PBEsol ΔSCF on r2SCAN geometries run on beta-Si₃N₄, Sb_{Si}, charge +1, atom: Si with 4 N at 1.71 to 1.75 Å, 3.0 Å from the defect (remark: such values missed their lab check; the frozen core may make Si's shifts 10 to 20% too large) finished: Si 2p core-level shift relative to the perfect crystal = 0.57 eV
HSE06 on r2SCAN+rVV10 geometries run on Mg and Ta co-doped wurtzite GaN (25% and 12.5% of cation sites, respectively), 0 GPa, one Ga₃₀Mg₁₂Ta₆N₄₈ quasirandom supercell, lowest of the unconstrained ferroelectric switching paths found, 48 formula units (remark: not checked against measurements) finished: ferroelectric switching barrier = 71.1 meV per formula unit
DD-PBE0 on r2SCAN+rVV10 geometries run on perovskite (BaTiO₃)_8 cell with La occupying 2 of the Ba positions and 1 more left vacant, lowest-energy configuration found, relaxed to zero stress, space group Cm (remark: not checked against measurements) finished: calculated band gap = 3.56 eV
RPBE//rev-vdW-DF2 run on surface step MoO₂Br₂* + Zn* → MoO₂Br* + ZnBr* on the (110) face of molybdenum (remark: only an estimate, as no saddle converged) finished: transition-state energy relative to the separately adsorbed reactants = 1.22 eV
r2SCAN+rVV10 run on octafluorocyclobutane adsorbed on bare monoclinic HfO2(-111), coverage 0.76 per nm², intact finished: Q_Bader(adsorbate), net = -0.04 e, adsorption-induced vacuum level shift = -0.36 eV
PBEsol run on Sr and Ti co-doped wurtzite AlN (12.5% and 12.5% of cation sites, respectively), σ = 0, single SQS configuration, Al₃₆Sr₆Ti₆N₄₈ finished: piezoelectrically stiffened longitudinal sound velocity along the c axis = 8.69 km s⁻¹
PBEsol run on Mo_4 adsorbed on F-covered α-cristobalite SiO₂(101) (4.9 F/nm²), no chemical reaction with the support (remark: the same calculation in r2SCAN+rVV10 missed its lab check; rests on an intact structure that is metastable against reacting with the surface; the flat form isn't level) finished: energy of the heaped or upright form less the flat-lying form = -0.18 eV
ωB97M-V/SMD//B3LYP-D4 with no outer waters run on conversion of [SnF₃(OH)(H₂O)₂] to [SnF₄(H₂O)₂] in water with uptake of HF and release of H₂O (remark: not checked against measurements, and ωB97M-V/SMD's mean absolute error on binding constants is 8.1 log units) finished: log K value for the reaction at 25 °C = 5.8, ΔrG⦵(25 °C) = -33.2 kJ/mol
r2SCAN+rVV10 run on clean Si0.5Ge0.5(001)-2×1, reaction BH3(g) → BH2* + H* (dissociative adsorption) at the two atoms of one dimer (bare Si and bare Si), 2.46 nm² cell (remark: one random arrangement of the alloy) finished: ZPE contribution to the surface reaction barrier Ea, referenced to the adsorbed reactant = -0.05 eV, ΔE_ZPE of the TS with respect to the separated reactants = 0.05 eV, zero-point vibrational contribution to ΔE_ads in the pre-reaction state = 0.10 eV, change in zero-point energy from the separated reactants to the product = 0.07 eV
PBEsol run on RhSi (Pnma, orthorhombic) finished: unit-cell parameter a = 5.5383 Å, unit-cell parameter b = 3.0615 Å, lattice parameter c = 6.3683 Å; vs lab value: a = 5.552, b = 3.064, c = 6.374 Å (single crystal, single-crystal X-ray diffraction, on the paper's own axes)
HSE06 on r2SCAN+rVV10 geometries run on antipolar Pbca-ZrO₂ with 3.12% of the host cations replaced by cerium, σ = 0, single SQS configuration, Zr₃₁CeO₆₄ (remark: not checked against measurements) finished: calculated band gap (counting any defect levels) = 4.15 eV
r2SCAN run on Hf-terminated CuAl2-type Hf2Si(110) with a flat, clean surface, cut with its top layer 0.87 Å above the next (Si) layer, primitive surface cell (remark: not checked against measurements) finished: interband share of electron reflection = 0.26
DD-PBE0 run on doubly H-occupied O vacancy in a-InGaZnO₄ (quench rate 270×10¹² K/s), at EF = E_CBM, against ½O₂ and ½H₂ (remark: a learned potential made the glass; not checked against measurements) finished: site-to-site standard deviation of the formation energy in charge state +2 = 0.57 eV, site-to-site standard deviation of the formation energy in charge state 0 = 0.73 eV
CCSD(T)//ωB97X-D3(BJ) run on F⁻ + CrOF₂⁺ ion-pair channel of gas-phase CrOF₃ under electron impact (remark: not checked against measurements; some of this molecule's thresholds have a large triples correction; spin-contaminated) finished: 0 K thermochemical threshold energy = 11.52 eV
PBE0-D3(BJ) on r2SCAN+rVV10 geometries run on Al₂O₃ glass, one He atom, most favorable site in one cell, center to nearest glass atom 2.34 Å before insertion, shortest contact after insertion 2.36 Å for He–Al (remark: not checked against measurements; a learned potential made the glass) finished: incorporation energy E_inc (free-gas reference, negative means bound) = 0.22 eV
CCSD(T)//ωB97X-D3(BJ) run on gas-phase dissociative ionization e⁻ + InMe2(vinyl) → InMe(vinyl) + CH3⁺ + 2 e⁻ (remark: not checked against measurements) finished: 0 K thermochemical threshold energy = 12.55 eV